Simulation summary

Calculations on NaKTeBr6 [P312] with r²SCAN+rVV10 (remark: doubtful) yield a direction-averaged hole mass m_h (harmonic mean) of 2.429 m_e. Calculations on NaIrS2 [P-3m1] with vdW-DF3-opt2 yield an E_form of -0.81 eV per atom. With WC, we obtain for selenium on the iodine site (Se_{I}) (next to 1 Bi, 4 I, 4 O and 4 Y) in a sheet of BiYO2I2 (1 in 8) a total spin magnetic moment of the cell of 0.990 Bohr magnetons and a largest single-site spin moment (m_max) of 0.307 Bohr magnetons. Calculations on a (110)-oriented Ir4RuY5 surface [P4/mmm] (4.8 Å film) with HSE12s yield a vacuum work function of 3.19 eV. Calculations on Hg7SeTe6 [Cm] with HSE06 yield a calculated energy separation between the highest filled and lowest empty states of 0.055 eV. Calculations on a (110)-oriented WFe5Si4 surface [P4/mmm] (3.8 Å film) with r2SCAN yield a net magnetic moment μ of 0.72 μB per atom. With HSE12s, we obtain for La5As4Bi [I4/mmm] a calculated energy band gap of 0.00 eV. Calculations on a (010)-oriented Al4GaP2Sb3 surface [Cm] (8.3 Å film) with r²SCAN+rVV10 yield an E_vac − E_CBM of 4.17 eV. Calculations on Ir3Ba2O9 [I23] with optPBE-vdW yield a mean density of states in a window of roughly ±0.4 eV centred on E_F of 0.629 states/eV per atom. Calculations on the (101) surface of Y3ScAg2 [P4/mmm] (17.0 Å film) with HSE06 yield a vacuum work function of 3.42 eV. With r²SCAN+D3(BJ), we obtain for a neutral Ir vacancy in IrAlF6 [R-3] (32-atom cell) (remark: doubtful) a calculated widest band gap in the vicinity of the Fermi level of 1.904 eV. With LDA, we obtain for gallium on the tin site (Ga_{Sn}) in SnBiAgS4 [Imma] (1 in 4) a substitutional energy of -0.02 eV. With HSE06, we obtain for a (0001)-oriented Ni3Pt3Mo surface [P63/m] (8.6 Å film) a vacuum work function of 5.27 eV. Calculations on indium on the zinc site (In_{Zn}) in Zn2IrMg2 [C2/c] (1 in 12) with LDA yield a mean density of states in a window of roughly ±0.4 eV centred on E_F of 0.344 states/eV per atom. Calculations on a (001)-oriented Ag2ClF2 surface [Fddd] (9.5 Å film) with MS-PBEl yield a vacuum work function of 6.15 eV. With r2SCAN, we obtain for Cu substituting for Mg in ilmenite-type MgGeO3 [R-3] (1 in 8) a total spin magnetic moment of the cell of 1 Bohr magnetons and a largest single-site spin moment (m_max) of 0.683 Bohr magnetons. Calculations on SnCo8 [I4/mmm] with PBEsol (remark: without LO-TO splitting) yield a top zone-centre optical mode of 300 cm⁻¹. Calculations on a neutral germanium antisite on the cadmium site (Ge_{Cd}) in CdAg2GeTe4 [I-4] (32-atom cell, from the pure elements) with HSE06 (remark: doubtful: it includes the strain energy of another functional's geometry) yield a formation energy E_f of 1.87 eV. With HSE06, we obtain for a neutral P-on-Ga antisite in GaAlPSb [P-4m2] (32-atom cell) (remark: doubtful) a total spin magnetic moment of the cell of 0.252 Bohr magnetons and a largest single-site spin moment (m_max) of 0.045 Bohr magnetons. Calculations on aluminum on the iron site (Al_{Fe}) in FeF2 [Pa-3] (1 in 16) with r2SCAN yield a total spin magnetic moment of the cell of 59 Bohr magnetons and a largest single-site spin moment (m_max) of 3.589 Bohr magnetons. Calculations on a (001)-oriented ReNaF6 surface [Fm-3m] (12.6 Å film) with PBEsol yield a mean density of states in a window of roughly ±0.2 eV centred on E_F of 0.943 states/eV per atom, a degree of spin polarisation around E_F of 100 % and a largest single-site spin moment (m_max) of 1.124 Bohr magnetons. With PET-OMat-S (machine-learned potential), we obtain for Ag7Pd2 [P-31m] an average volume per atom of 17.1 Å³ per atom. With r2SCAN, we obtain for hafnium on the titanium site (Hf_{Ti}) (11-fold site) in MnTiGe [Ima2] (1 in 12) (remark: doubtful) a substitutional energy of -0.07 eV. With PBEsol, we obtain for the (11-20) surface of Ga2Al2NP3 [P3m1] (9.2 Å film) a surface energy of 0.44 J m⁻². With HSE06, we obtain for Co substituting for Pd in PdSn5 [Fmmm] (1 in 4) (remark: doubtful: it includes the strain energy of another functional's geometry) a substitutional energy of 2.09 eV. With r²SCAN+rVV10, we obtain for the (10-11) surface of NiCu2 [P-3m1] (10.2 Å film) a mean density of states in a window of roughly ±0.2 eV centred on E_F of 0.646 states/eV per atom. With r²SCAN+SOC, we obtain for blue gold (In2Au) (remark: doubtful) a mean density of states in a window of roughly ±0.4 eV centred on E_F of 0.293 states/eV per atom. Calculations on Pt3NaO4 [Pm-3n] with r2SCAN yield a cell length a of 5.700 Å. As measured, Pt3NaO4 (Pm-3n) has a = 5.689 Å (diffraction). With HSE06, we obtain for antimony on the tellurium site (Sb_{Te}) (site 4 of 4) in Zn3HgTe4 [P1] (1 in 16) a substitutional energy of 1.80 eV. Calculations on a (001) film of LiYbO2 (about 7 Å thick, with Fe for the outermost Yb) with rMS-RPBEl (remark: 4f moments left out) yield a net magnetic moment μ of 0.83 μB per atom. Calculations on Hg3PbSe4 [I-42m] with LDA yield a direction-averaged hole mass m_h (harmonic mean) of 0.953 m_e. With rev-vdW-DF2, we obtain for a neutral iridium-site vacancy (V_{Ir}) in Ir3Sc3Ge2Si [P31m] (27-atom cell) a mean density of states in a window of roughly ±0.4 eV centred on E_F of 0.428 states/eV per atom.